Computed values

With r²SCAN, we obtain for H in an interstitial position in Nb$_4$NiSi (P4/mcc, No. 124) an E$_{bind}$ (single H interstitial) of 0.41 eV, a V(host + one H atom) − V(host) of 2.8 Å3 and a change in total magnetic moment of the cell on adding one H atom of 0.00 μ_B.

With r²SCAN, we obtain for Y5PdSe4 (C2/m) a mean atomic volume of 24.2 Å³ per atom.

With r²SCAN, we obtain for CsO$_2$ (C2/m, No. 12) a Wulff shape elongation of 1.1, a particle flatness (Wulff model) of 1.01, a surface area fraction of the dominant form on the equilibrium crystal shape of 66 %, an area-averaged γ of the equilibrium crystal shape (ECS) of 0.12 J m⁻², a 5 nm particle formation energy of -0.929 eV/atom and a degree of sphericity of the equilibrium crystal habit of 0.80.

In experiments on Cu2V2O7 (C2/c), the volume is 13.30 Å³/atom (diffraction). Calculations on ziesite (Cu$_2$V$_2$O$_7$) with r2SCAN+U+rVV10 yield a mean atomic volume of 13.2 Å³ per atom.